| formula | symmetry | system | experiment | functional | remark | result |
|---|---|---|---|---|---|---|
| MgSc2Au4In | R-3m | (11-20) surface, 7.0 Å film | - | r²SCAN | - | calculated energy gap 0.0 eV |
| tetragonal MgAg₂Cu | I4/mmm | - | - | r²SCAN+D3(BJ) | - | formation enthalpy -0.1 eV/atom |
| RhPdAgIn | F-43m | (110) surface, 9.0 Å film | - | MACE-MPA-0 (machine-learned potential) | - | γ_surf 1.1 J m⁻² |
| rhombohedral Ca₂BiTaO₆ | R3̄ | - | - | LAK | - | calculated widest gap in the density of states around EF 2.950 eV; calculated energy of the lowest unoccupied state relative to the highest occupied state 2.950 eV |
| monoclinic Ru₂GeSi | P2₁ | - | RuSi0.5Ge0.5 (alloy, P213): band gap 0.2 eV (electrical transport) | r²SCAN | - | calculated energy gap 0.2 eV |
| tetragonal Ba₃Ir₄Ge₄ | I4̄2m | cobalt-for-iridium substitution (Co_Ir), 1 in 12 | - | GGA-PBEsol | - | mean density of states in a window of roughly ±0.4 eV centred on EF 0.544 states/eV per atom |
| rhombohedral Hf₃TaO | R3̄m | - | - | GGA-PBEsol | - | average volume per atom 17 A^3/atom |
| Hf5IrGa2 | Fmmm | neutral Ir vacancy, 32-atom cell, from the pure elements | - | r²SCAN+SOC | doubtful: it includes the strain energy of another functional's geometry | energy of formation 4.3 eV |
| La3Cu | Imm2 | (100) surface, 3.6 Å film | - | r²SCAN | - | γ_surf 0.9 J m⁻² |
| tetragonal Cs₂MgSnTe₄ | I4̄2m | (100)-oriented surface, 9.0 Å film | - | PBEsol+D3(BJ) | - | electron affinity (EA) 3.7 eV |
| perovskite YTiO₃ | - | - | band gap 1.0 eV (orthorhombic perovskite, Mott gap), ordered moment 0.77 μB (powder, for Ti, low temperature, neutron diffraction) | HSE | - | calculated widest gap in the density of states around EF 2.837 eV; calculated energy of the lowest unoccupied state relative to the highest occupied state 2.146 eV; largest local magnetic moment (spin contribution) 0.733 Bohr magnetons |
| monoclinic Pt₄MgGa₅ | Cm | - | - | HSE12s+SOC | - | calculated energy gap 0.0 eV |
| Ba2SrIn2As4 | P-1 | - | - | HSE | - | calculated widest gap in the density of states around EF 0.776 eV; calculated energy of the lowest unoccupied state relative to the highest occupied state 0.776 eV |
| monoclinic MgZn₃S₃Te | Pm | - | - | DD-r²SCANH | - | calculated widest gap in the density of states around EF 2.724 eV; calculated energy of the lowest unoccupied state relative to the highest occupied state 2.724 eV |
| trigonal HgGeSe | P3m1 | (112̄0)-oriented surface, 7.9 Å film | - | HSE | doubtful: this k-mesh is coarse for a metal | E_vac − E_VBM 4.9 eV |
| monoclinic WSb₂S | C2/m | (010)-oriented surface, 6.4 Å film | - | HSE | - | mean density of states in a window of roughly ±0.2 eV centred on EF 0.287 states/eV per atom |